First-principles data

Sc<sub>2</sub>InN<sub>3</sub> in Immm, No. 71, +2.4% (001) biaxial strain | DFT-PBEsol | static dielectric constant: 56.4
KLaHf<sub>2</sub>O<sub>6</sub> in I-42m, No. 121, +1.5% axial strain in the [001] direction | DFT-PBEsol | lowest optical phonon at the zone centre (negative if imaginary): -78.16 cm⁻¹
CdHg<sub>4</sub>S<sub>5</sub> in I-4m2, No. 119, +3% axial strain in the [110] direction | DFT (LDA) | theoretical band gap: 0.00 eV
TaNiSi in F-43m, No. 216 | DFT (LDA) | formation energy: -0.40 eV/atom
BN in Fmm2, No. 42, -2.4% axial strain in the [100] direction | DFT (LDA) | mean electron effective mass: 0.45 m_e
WCrRuB<sub>2</sub> in Pnnm, No. 58 | DFT-PBE | volume: 10.4 Å³/atom
ZrNbSi<sub>2</sub> in Pmmm, No. 47 | DFT (r2SCAN) | density of states within about 0.2 eV of the Fermi level: 0.532 states/eV per atom | mean Fermi velocity: 5.526 10⁵ m/s
rocksalt ScN | revPBE | shear modulus (Hill average): 149.6 GPa | Young's modulus (Hill average): 355.8 GPa | elastic constant C11: 366.2 GPa | elastic constant C12: 102.8 GPa | elastic constant C44: 162.9 GPa | Poisson's ratio (Hill average): 0.189
Ti2CN in P3m1 | DFT-PBE | lattice constant a: 3.036 Å | lattice constant c: 14.88 Å | density: 5.105 g/cm³ | mean distance to the nearest neighbour: 2.133 Å | shortest distance from Ti to its first shell of neighbours: 2.120 Å | longest distance from Ti to its first shell of neighbours: 2.175 Å
CuAu-ordered CuInTe2 in P-4m2, at 2 GPa | DFT-PBEsol | shear modulus (Hill average): 20.05 GPa | Young's modulus (Hill average): 54.17 GPa | elastic constant C11: 93.27 GPa | elastic constant C12: 35.33 GPa | elastic constant C13: 52.43 GPa | elastic constant C33: 78.48 GPa; vs observed: CuInTe2 (chalcopyrite, I-42d) at ambient pressure: Young's modulus 64 GPa (ultrasound)
wurtzite CdTe in P63mc, -2% biaxial strain in the (0001) plane | Stillinger-Weber (force field) | volume: 33.5 Å³/atom; vs observed: unstrained CdTe (F-43m): volume 34.01 Å³/atom (diffraction)
Zn<sub>2</sub>GeSiN<sub>4</sub> in Pc, No. 7, under uniaxial strain of +2% in the [001] direction, other dimensions fixed | DFT-PBEsol | mean electron effective mass: 0.25 m_e
Ti<sub>2</sub>HfO<sub>5</sub> in Cm, No. 8, +2.4% biaxial (001) strain at constant perpendicular cell length | DFT-PBE | theoretical band gap: 0.00 eV
WMo<sub>3</sub>S<sub>8</sub> in Pmm2, No. 25, +1.5% (010) biaxial strain | r²SCAN+D3(BJ) | lattice constant a: 3.216 Å | lattice constant b: 12.27 Å | lattice constant c: 5.574 Å | density: 5.497 g/cm³ | mean distance to the nearest neighbour: 2.411 Å | shortest distance from W to its first shell of neighbours: 2.406 Å
21R-SiC | DFT-PBEsol | energy relative to the P63mc (form 1) structure: -0.16 meV/atom
fluorite-type CuAl<sub>2</sub> | DFT (LDA) | theoretical band gap: 0.00 eV; vs observed: CuAl2 (CuAl2 type, I4/mcm): band gap 0 eV (a metal, no gap)